{"compound": "AgCuIn2Se4", "space_group": "I-4, #82", "system": "P = 4 GPa", "method": "PBEsol0", "calculated smallest direct gap [eV]": 1.480, "observed": "AgCuIn2Se4 (alloy, I-42d): band gap 1.14 eV (film, optical absorption)"}